Calculated properties

Task: estimate the HISS result for BaCuGe (space group P-6m2).
Answer: calculated band gap 0.00 eV

Task: estimate the DD-PBE0 result for KC (space group P-62m).
Answer: calculated band gap 6.87 eV

Q: What does DFT (r2SCAN) give for TiCu2Al (space group Fm-3m) (+0.8% biaxial strain in the (001) plane)?
A: The calculated band gap is 0.00 eV.

Q: What does hybrid DFT (HSE06) give for Hf2MnAu (space group P4/mmm)?
A: The calculated band gap is 0.00 eV.

Task: estimate the hybrid DFT (HSE06) result for GaAlN2 (space group P-4m2) (under an applied pressure of 10 GPa).
Answer: calculated band gap 4.42 eV

Task: estimate the hybrid DFT (HSE06) result for CsMg4PAs2 (space group P4/mmm) (under an applied pressure of 4.5 GPa).
Answer: calculated band gap 1.58 eV

Task: estimate the hybrid DFT (HSE06) result for ZrW2S5Se (space group Cm) (under an applied pressure of 4.5 GPa).
Answer: calculated band gap 0.00 eV

Task: estimate the hybrid DFT (HSE06) result for cubic CdS (space group F-43m) (+1% (111) biaxial strain).
Answer: calculated band gap 1.98 eV
Experimentally, unstrained CdS (sphalerite, F-43m) has a band gap of 2.42 eV (298 K).

Q: What does vdW-DF3-opt1 give for KNaZnTe2 (space group I-4m2)?
A: The calculated band gap is 0.95 eV.

Q: What does DFT (r2SCAN) give for CoAl (space group R-3m)?
A: The calculated band gap is 0.00 eV.
Measurements on CoAl (Pm-3m) find a band gap of 0 eV (metallic, no gap).

Q: What does HISS+SOC give for Si2S3 (space group R-3m)?
A: The calculated band gap is 0.00 eV.

Task: estimate the HSE12s result for SnSSe (space group Cc).
Answer: calculated band gap 2.57 eV
Experimentally, SnSSe (alloy, P-3m1) has a band gap of 1.59 eV (nanostructure, diffuse reflectance).

Q: What does DFT-LDA give for Sr5AsP7 (space group Cm)?
A: The calculated band gap is 0.86 eV.

Task: estimate the DFT-LDA result for GaAl2B2P5 (space group Imm2).
Answer: calculated band gap 0.22 eV

Task: estimate the HISS result for LaAu4Zn (space group F-43m).
Answer: calculated band gap 0.00 eV

Q: What does OFR2 give for Ag2Zn2TeO6 (space group C2/m) (at 4 GPa)?
A: The calculated band gap is 0.72 eV.

Task: estimate the evGW@r2SCAN result for Ga2AlN3 (space group I-4m2) (at 5 GPa).
Answer: calculated band gap 4.62 eV
Experiment gives Ga2AlN3 (alloy, P63mc) a band gap of 4.09 eV (film, photoluminescence peak).

Q: What does DD-r2SCANH give for PbSWO6 (space group P3)?
A: The calculated band gap is 5.12 eV.

Q: What does GW (G0W0 from HSE06) give for Mg2CdZnSe4 (space group Cm)?
A: The calculated band gap is 3.20 eV.

Task: estimate the HISS+SOC result for Sr2CaPbTe4 (space group P2/m).
Answer: calculated band gap 2.34 eV

Q: What does HSE06+D3(BJ) give for ScSb3SeTe5 (space group Pm)?
A: The calculated band gap is 0.74 eV.

Task: estimate the DD-RSH-CAM result for Cs3SO4Cl (space group P-43m).
Answer: calculated band gap 8.45 eV

Q: What does r2SCAN0+SOC give for Pb3GeS4 (space group Amm2) (keeping the Pb3SnS4 lattice)?
A: The calculated band gap is 2.07 eV.

Task: estimate the DFT (r2SCAN) result for RuRh4Co5 (space group P4/mmm).
Answer: calculated band gap 0.00 eV